OFR2 run on MgZn4S3Se2 (space group R3m, #160) finished: average volume per atom = 21.0 Å³ per atom
vdW-DF-cx run on YAgSSe (space group Cmm2, #35) finished: average volume per atom = 22.2 Å³ per atom
HSE12s run on Rb2LiIrCl6 (space group I4/m, #87) (remark: doubtful) finished: average volume per atom = 24.5 Å³ per atom
PET-OMat-S (machine-learned potential) run on TiIr (space group Cmmm, #65) finished: average volume per atom = 15.1 Å³ per atom [experiment: TiIr (P4/mmm): volume = 15.21 Å³/atom (diffraction)]